Benchmark for C18H15NO2 (P21)

### Volume
| source | value | notes |
|---|---|---|
| measured | 9.53 Å³/atom | 193 K, diffraction |
| HSE06+D3 | 9.335 Å³/atom | calculated |
| MACE-MPA-0+D3(BJ) (machine-learned potential) | 9.74 Å³/atom | calculated |